Calculated properties

With HSE, we obtain for Cu2ZnSnTe3Se (space group #1) a calculated smallest direct gap of 0.82 eV, a ρ of 5.82 g/cc and an energy above the lowest-energy combination of other phases of 19 meV atom⁻¹.
Calculations on Cs2CuNbS4 (space group #70) with HSE yield a calculated smallest direct gap of 3.37 eV and a calculated E_g (with SOC) of 2.97 eV.
With HSE, we obtain for Mg6SeS5 (space group C2/m) a calculated smallest direct gap of 3.62 eV.
Calculations on ZrSe2S (space group #11) with HSE06+D3 yield a calculated smallest direct gap of 1.18 eV, a calculated E_g (with SOC) of 1.05 eV, a ρ of 5.48 g/cc and an energy above the lowest-energy combination of other phases of -13 meV atom⁻¹.
Calculations on cubic gadolinium(III) oxide with HSE yield a calculated smallest direct gap of 5.18 eV. As measured, Gd2O3 (C2/m) has an optical gap of 5.1 eV (roughly, at an unstated temperature, by electron energy-loss spectroscopy, on a thinned polycrystal).
With HSE, we obtain for Cd3O2(SO4) (space group #2) a calculated smallest direct gap of 3.29 eV.
Calculations on Bi3SeBr7 (space group #156) with HSE yield a calculated smallest direct gap of 3.08 eV.
Calculations on CdZnGe2P4 (space group #82) with HSE yield a calculated smallest direct gap of 1.91 eV.
With HSE, we obtain for SrCaLaSbO6 (space group P-1) a calculated smallest direct gap of 5.69 eV.
With HSE, we obtain for zinc-blende ZnPo a calculated smallest direct gap of 0.47 eV.
Calculations on CsLuCdSe3 (space group #63) with HSE yield a calculated smallest direct gap of 3.12 eV and a calculated E_g (with SOC) of 2.99 eV.
With r²SCAN, we obtain for La3YSc4O12 (space group #6) a calculated smallest direct gap of 4.60 eV.
Calculations on GaTe (gallium(II) telluride) (space group #166) with HSE yield a calculated smallest direct gap of 1.02 eV and a calculated E_g (with SOC) of 0.49 eV. Experimentally, GaTe (P63/mmc) has a smallest direct gap of 1.45 eV (film, optical transmission). Experimentally, GaTe (layered, C2/m) has a band gap of 1.8 eV (0 K).
Calculations on Rb2Pb2Se3 (space group #199) with r2SCAN+rVV10 yield a calculated smallest direct gap of 1.74 eV.
With HSE, we obtain for ordered In0.25Ga0.75Sb (space group #215) a calculated smallest direct gap of 0.53 eV and a calculated E_g (with SOC) of 0.28 eV. Experiment gives In0.25Ga0.75Sb (alloy, F-43m) a band gap of 0.5 eV (polycrystal, 300 K, electrical and optical).
Calculations on ZnHfN2 (space group P3m1) with HSE yield a calculated smallest direct gap of 3.73 eV.
Calculations on BaSi2-type strontium digermanide with HSE yield a calculated smallest direct gap of 0.99 eV.
Calculations on Sc3GaO6 (space group #206) with HSE yield a calculated smallest direct gap of 4.43 eV.
Calculations on Ga2TiO5 (space group Pnnm) with HSE yield a calculated smallest direct gap of 5.29 eV.
Calculations on double perovskite Ba2MnMoO6 with r2SCAN+U yield a calculated smallest direct gap of 1.53 eV.
Calculations on Zn2SnO4 (dizinc stannate) (space group #55) with HSE yield a calculated smallest direct gap of 3.21 eV and a calculated E_g (with SOC) of 3.18 eV.
With HSE, we obtain for MgInCrO4 (space group #74) a calculated smallest direct gap of 4.17 eV and a calculated E_g (with SOC) of 4.17 eV.
Calculations on LiMg3VO5 (space group #8) with r2SCAN+U+rVV10 yield a calculated smallest direct gap of 1.62 eV.
With r2SCAN+rVV10, we obtain for SrCaLaBiO6 (space group #7) a calculated smallest direct gap of 2.92 eV.